Compound	Space group	System	Functional	Remark	Result	experimental value
BaNdCuO2(BO3)	#100	at 600 K	r2SCAN meta-GGA	-	median phonon group velocity (heat-carrying modes, κ_max direction) 2.1 km/s; median relaxation time of heat-carrying phonons along the highest-κ direction 2.0 ps	-
tantalum diboride	#141	-	r2SCAN meta-GGA	-	pressure coefficient of the highest-frequency mode 3.9 cm-1/GPa; Grüneisen parameter of the highest-frequency mode 1.59; minimum mode Grüneisen parameter for frequencies at or above 50 cm-1 1.22; modulus of volume elasticity 319 GPa	TaB2 (AlB2-type hexagonal, P6/mmm): bulk modulus 336.3 GPa (powder, equation of state from high-pressure X-ray diffraction)
barium tungsten oxide	#141	-	r2SCAN meta-GGA	without LO-TO splitting	maximum zone-center phonon frequency (no LO-TO splitting) 957 cm⁻¹	BaWO4 (scheelite, I41/a): highest zone-centre phonon 926 cm⁻¹ (single crystal, 300 K, Raman scattering)
Ag2CdSiTe4	#121	hole transport	r2SCAN+SOC	The undoped crystal's own electrons and holes change the coefficient by 10 μV/K or more up to 10¹⁸ per cm³ at 600 K and up to 10¹⁹ at 900 K, and the second set's often at heavier doping and lower temperature too. Those values, of which some even have their sign reversed, hang on the gap, and on giving electrons and holes the same relaxation time. r2SCAN usually makes a gap too narrow. HSE06 gives these bands a gap of 0.90 eV	Seebeck coefficient at 900 K and a carrier concentration of 1e+18 cm⁻³ -33 uV/K; Seebeck coefficient at 900 K and a carrier concentration of 1e+19 cm⁻³ 408 uV/K; Seebeck coefficient at 900 K and a carrier concentration of 1e+20 cm⁻³ 264 uV/K; Seebeck coefficient at 900 K and a carrier concentration of 1e+21 cm⁻³ 122 uV/K	-
RbGa3	#119	at 600 K	r2SCAN meta-GGA	-	force from third-order IFCs as % of that from second-order IFCs at classical thermal displacements 29; four-phonon scattering as a percentage of all scattering of heat-carrying phonons 14; percentage of lattice thermal conductivity from wave-like tunnelling 23	-
BaSrCoF6	P-31c	-	r2SCAN+U	-	m(Co) 2.66 Bohr magnetons	-
GaPOS3	#1	-	r2SCAN meta-GGA	-	maximum polar LO phonon wavenumber 1039 cm⁻¹	-
Ca2Mn2Si4O11(OH)4·2H2O	C2	-	r2SCAN+U and HSE06	-	elastic stiffness constant C11 128 GPa; elastic stiffness constant C12 51.5 GPa; elastic stiffness constant C13 57.8 GPa; elastic stiffness constant C22 130 GPa; elastic stiffness constant C23 43.0 GPa; elastic stiffness constant C33 184 GPa	-
LaCoSeO6	#149	-	r2SCAN and r2SCAN+U	signs depend on the cell's orientation	Pockels tensor component r22 -0.82 pm/V; Pockels tensor component r41 -0.32 pm/V	-
tetragonal chalcocite (cuprous sulfide)	-	at 300 K	r2SCAN meta-GGA	-	κL ∥ a (within one 100 nm grain) 0.98 W/m-K; lattice thermal conductivity along the b axis within a single 100 nm grain 0.98 W/m-K; κL ∥ c (within one 100 nm grain) 0.77 W/m-K	-
NaTa3N5	#63	-	r2SCAN+SOC	The undoped crystal's own electrons and holes change the coefficient by 10 μV/K or more up to 10²¹ per cm³ at 300 K, up to 10²¹ at 600 K and up to 10²¹ at 900 K, and the second set's often at heavier doping and lower temperature too. Those values hang on the overlap, and on giving electrons and holes the same relaxation time. r2SCAN can close a real gap. HSE06 gives these bands no gap	relaxation-time-normalized electrical conductivity of the undoped crystal parallel to the c axis at room temperature 110 ×10¹⁸ per Ω m s; relaxation-time-normalized electrical conductivity of the undoped crystal parallel to the c axis at 600 K 110 ×10¹⁸ per Ω m s; relaxation-time-normalized electrical conductivity of the undoped crystal parallel to the c axis at 900 K 100 ×10¹⁸ per Ω m s	-
Mg2TeSe	Cm	-	r2SCAN+rVV10 and r2SCAN	-	elastic stiffness constant C46 5.1 GPa	-